Within DFT (r2SCAN), Ti2Ta2NbVC6 (Amm2) (-4.5% uniaxial strain along [001]) is found to have a unit-cell edge length a of 4.421 Å, a lattice constant b of 4.432 Å, a lattice constant c of 12.55 Å, a mass per unit volume of 9.095 g cm⁻³, a mean NN distance of 2.057 Å and a smallest first-neighbour distance of tantalum of 2.084 Å.

Within PET-OMat-S (machine-learned potential), InSbPAs (Pmm2) is found to have an E_f of 0.0 eV/atom.

Within GW (G₀W₀@PBE), GeO8Pb2Si (C2/m) (remark: doubtful: the step to a band edge, which was taken from another method's bands, may not hold here) is found to have a calculated lowest direct band-gap energy E_dir of 0.582 eV.

Within optB88-vdW, MoNbP3Ta (Amm2) is found to have an atomic volume of 16 Å³ per atom.

C14 Os2Zr was studied in DFT (PBEsol), where its atomic volume equals 16 Å³ per atom. Experimentally, it has a volume of 16.57 Å³/atom (diffraction).

scheelite-type NaO4Re was studied in DFT (PBEsol), where its electron band mass equals 3.26 m_e.

Cs2AgSbCl6 double perovskite (Fm-3m) (+1% biaxial strain in the (110) plane) was studied in DFT (PBEsol), where its atomic volume equals 30 Å³ per atom. When unstrained Cs2AgSbCl6 (Fm-3m) is measured, the volume is 30.32 Å³/atom (213 K, diffraction).

Within PBE+D3(BJ), SnSiO4 (F222) (-1% biaxial strain in the (001) plane) is found to have an E(ε) − E(0) of 0.611 meV per atom and a mean biaxial stress (tension positive) of -0.581 GPa.